Computed values

## monoclinic Ge4SeSnTe4 (space group Cm)
r2SCAN0 results
remark: doubtful: the step to a band edge, which was taken from another method's bands, may not hold here
computed lowest direct band-gap energy E_dir: 1.012 eV

## orthorhombic CdO3Ti (space group Pnma)
HSEsol results
computed lowest direct band-gap energy E_dir: 3.669 eV
experimental value: band gap = 2.8 eV (powder, diffuse reflectance)